crystal; space group; case; observed; method; remark; computed bandgap [eV]
orthorhombic Ag4V2O7 (silver pyrovanadate); Pbca; -; -; HSE06+D3; -; 2.78
orthorhombic CaSiN2 (calcium silicon nitride); Pbca; at the r2SCAN geometry; optical gap = 4.16 eV (orthorhombic, powder, diffuse reflection spectrum); PBE0; -; 5.48
monoclinic Ti3O5(OH)2 (trititanic acid); C2/m; -; Ti3O5(OH)2 (layered trititanate, C2/m): band gap = 3.65 eV (nanostructure, UV-vis diffuse reflectance); B3LYP; -; 5.07
tetragonal AuCsCl3 perovskite; -; -; -; HSEsol; -; 1.55
NaCl-type lanthanum mononitride; -; -; -; BLYP; -; 0.26
CsSbS2; P21/c; on the r2SCAN+rVV10 structure; -; r2SCANh; -; 2.70
antiferroelectric orthorhombic lead hafnium oxide; -; -; band gap = 3.4 eV (perovskite, optical measurement); vdW-DF2; -; 2.68
Mn3O4; I41/amd; on the r2SCAN+U structure; -; LC-ωPBE; -; 8.14
spinel nickel(II) chromite; Fd-3m; -; optical gap = 1.8 eV (spinel, ceramic, 298 K, direct-transition plot, UV-Vis absorption); MS2; -; 1.20
tetragonal ZrBa2S4; I4/mmm; -; -; rev-vdW-DF2; -; 0.58
monoclinic Cu4KAsS4; P21; -; -; DFT (r2SCAN); -; 1.42
argyrodite-type Ag7AsS6; -; -; -; r2SCAN+D4; -; 0.82
monoclinic Ba6SbB3S12; P21/c; cell and ions relaxed in r2SCAN+rVV10; -; r2SCANh; -; 3.40
TlCl; Pm-3m; -; band gap = 3.25 eV (CsCl structure, 4.2 K, indirect, X6+ to R6-); r2SCANh; -; 3.02
Sr2CuO2Cl2; I4/mmm; -; optical gap = 2.0 eV (roughly, at the peak of the charge-transfer exciton, at an unstated temperature, from the optical absorption spectrum); B3LYP; -; 2.55
monoclinic Bi3O4Cl; C2/c; at the r2SCAN geometry; optical gap = 2.79 eV (powder, indirect); QSGW; -; 5.03
spinel zinc thiochromite; -; -; -; hybrid DFT (HSE06); -; 1.68
CoB; Pnma; -; band gap = 0 eV (a metal, no gap); vdW-DF2; -; 0.00
monoclinic LaSbS2Br2; P21/c; cell and ions relaxed in r2SCAN+rVV10; -; HISS; -; 3.35
TlBiTe2; R-3m; on the r2SCAN+rVV10 structure; -; QSGW with the vertex; -; 0.74
orthorhombic CsSnI3 (cesium tin triiodide); Pnma; -; -; HSE06, corrected for spin-orbit coupling; it relaxed far from the starting structure; 0.86
dimorphite (tetraarsenic trisulfide); Pnma; -; -; rev-vdW-DF2; -; 1.76
monoclinic SrMgF4 (strontium magnesium tetrafluoride); P21; -; -; B3LYP; -; 9.18
HgIn2Se4; I-4; on the r2SCAN+rVV10 structure; band gap = 1.58 eV (experimental column of Table 2); hybrid DFT (HSE06); -; 1.45
La2Ti2O7; P21; on the r2SCAN structure; band gap = 3.8 eV (monoclinic perovskite); DD-RSH-CAM with spin-orbit coupling; -; 5.60
NdVO4; I41/amd; on the r2SCAN structure; band gap = 3.72 eV (zircon, single crystal, optical absorption); hybrid DFT (HSE06); 4f levels left out; 4.52
monoclinic TiS3 (titanium trisulphide); P21/m; cell and ions relaxed in r2SCAN+rVV10; band gap = 1.3 eV; G0W0@PBE; -; 1.03
SbF3; Ama2; -; optical gap = 4.3 eV (UV-vis-NIR absorption edge); r2SCANh; -; 5.77
wolframite-type nickel(II) tungstate; -; based on the r²SCAN + U crystal structure; band gap = 2.97 eV (wolframite); PBE0; -; 4.74
orthorhombic perovskite lanthanum gallium oxide; -; -; band gap = 4.4 eV (orthorhombic perovskite); HSE06+D3; -; 5.76
2H-molybdenum(IV) selenide; P63/mmc; cell and ions relaxed in r2SCAN+rVV10; band gap = 1.1 eV (layer-type); G0W0@PBE; -; 1.19
orthorhombic VAgRb2S4; Fddd; cell and ions relaxed in r2SCAN+rVV10; -; evGW0; -; 3.25